{"formula": "HfMgO6Y2", "sg": "R-3", "xc": "MACE-MPA-0 (machine-learned potential)", "mean atomic volume [Å³ per atom]": 12.9}
{"formula": "hexagonal antiperovskite Ba3NSb", "sg": "P63/mmc", "xc": "rev-vdW-DF2", "mean atomic volume [Å³ per atom]": 34.0}
{"formula": "GeO12Se4Si", "sg": "P-1", "xc": "r2SCAN+D3(BJ)", "mean atomic volume [Å³ per atom]": 13.4}
{"formula": "CoHf2V3", "sg": "R-3m", "case": "uniaxial strain ε = +2% along [11-20]", "xc": "SevenNet-0 (machine-learned potential)", "mean atomic volume [Å³ per atom]": 15.8}
{"formula": "As2SiSr", "sg": "I-42d", "xc": "PET-OMat-S (machine-learned potential)", "mean atomic volume [Å³ per atom]": 26.0}
{"formula": "ordered Cs1.5Li1.5As", "sg": "R-3m", "xc": "r²SCAN", "mean atomic volume [Å³ per atom]": 34.2}
{"formula": "D03 Fe3Ge", "case": "uniaxial strain ε = -2.4% along [111]", "xc": "MACE-MPA-0 (machine-learned potential)", "mean atomic volume [Å³ per atom]": 11.8, "experimental value": "unstrained Fe3Ge (P63/mmc): volume 12.21 Å³/atom (diffraction)"}
{"formula": "S4Se2Sn2Te", "sg": "C2", "xc": "LDA", "mean atomic volume [Å³ per atom]": 23.3}
{"formula": "Au3Cu2", "sg": "Immm", "xc": "HSE12", "mean atomic volume [Å³ per atom]": 15.4}
{"formula": "AlNbRu", "sg": "Cmcm", "xc": "AM05", "mean atomic volume [Å³ per atom]": 15.6}
{"formula": "Al3CaGe2La2Pt", "sg": "Amm2", "xc": "HSE", "mean atomic volume [Å³ per atom]": 21.8}
{"formula": "AsRuTa", "sg": "F-43m", "xc": "GGA-PBEsol", "mean atomic volume [Å³ per atom]": 17.2}
{"formula": "CaF2-type CoSi2", "xc": "SCAN+rVV10", "mean atomic volume [Å³ per atom]": 12.4, "experimental value": "volume 12.87 Å³/atom (diffraction)"}
{"formula": "AgHg2InSe4", "sg": "Cm", "xc": "GGA-PBEsol", "mean atomic volume [Å³ per atom]": 28.0}
{"formula": "Pd2Fe7", "sg": "P-31m", "xc": "GGA-PBEsol", "remark": "doubtful: the cells may be in different spin or electronic states, so their differences needn't come from the stated change", "mean atomic volume [Å³ per atom]": 12.3}
{"formula": "GdPdSb", "sg": "F-43m", "xc": "HSE", "mean atomic volume [Å³ per atom]": 24.1}
{"formula": "Cu4Al", "sg": "Cmmm", "xc": "PET-OMat-S (machine-learned potential)", "mean atomic volume [Å³ per atom]": 13.9}
{"formula": "rock-salt InP", "sg": "Fm-3m", "xc": "r2SCAN-L", "mean atomic volume [Å³ per atom]": 20.9, "experimental value": "InP (F-43m): volume 25.41 Å³/atom (diffraction)"}
{"formula": "AlGa3In2NP5", "sg": "Cm", "xc": "PET-MAD-S 1.6 (machine-learned potential)", "mean atomic volume [Å³ per atom]": 20.3}
{"formula": "rock-salt YN", "sg": "Fm-3m", "case": "+1.5% uniaxial strain along [001]", "xc": "optB88-vdW", "mean atomic volume [Å³ per atom]": 14.8, "experimental value": "unstrained YN (Fm-3m): volume 14.50 Å³/atom (diffraction)"}
{"formula": "Ni4RhTa", "sg": "F-43m", "xc": "r²SCAN", "mean atomic volume [Å³ per atom]": 11.9}
{"formula": "AsIn3NP", "sg": "P3m1", "case": "at 1 GPa", "xc": "r²SCAN", "mean atomic volume [Å³ per atom]": 22.7}
{"formula": "HfInTi2", "sg": "Pmmm", "xc": "LDA", "mean atomic volume [Å³ per atom]": 18.0}
{"formula": "B6TaTi2", "sg": "P6/mmm", "xc": "r2SCAN-L", "mean atomic volume [Å³ per atom]": 8.7}
{"formula": "Fr2Cs3RbH6", "sg": "Cm", "xc": "r2SCAN+D3(BJ)-ATM+SOC", "mean atomic volume [Å³ per atom]": 31.3}
{"formula": "F8OW2", "sg": "C2/m", "case": "(001) in-plane biaxial strain of +3.6%", "xc": "LDA", "mean atomic volume [Å³ per atom]": 14.6}
{"formula": "GeS6Sc2Si", "sg": "R3", "xc": "MACE-MPA-0+D3(BJ) (machine-learned potential)", "mean atomic volume [Å³ per atom]": 20.6}
{"formula": "CoIrMoW", "sg": "Pmmm", "xc": "optPBE-vdW", "mean atomic volume [Å³ per atom]": 14.3}
{"formula": "PtAl3", "sg": "R-3m", "xc": "HSE12s", "mean atomic volume [Å³ per atom]": 15.7}
{"formula": "Ti", "sg": "P6/mmm", "case": "-0.75% uniaxial strain along [0001]", "xc": "GGA-PBEsol", "mean atomic volume [Å³ per atom]": 16.4, "experimental value": "unstrained Ti (P63/mmc): volume 17.66 Å³/atom (diffraction)"}
{"formula": "2H-ScCuO2", "sg": "P63/mmc", "xc": "PBEsol+U", "mean atomic volume [Å³ per atom]": 12.7, "experimental value": "volume 12.79 Å³/atom (250 K, diffraction)"}
{"formula": "NbPt", "sg": "P2/m", "xc": "HISS", "mean atomic volume [Å³ per atom]": 15.9}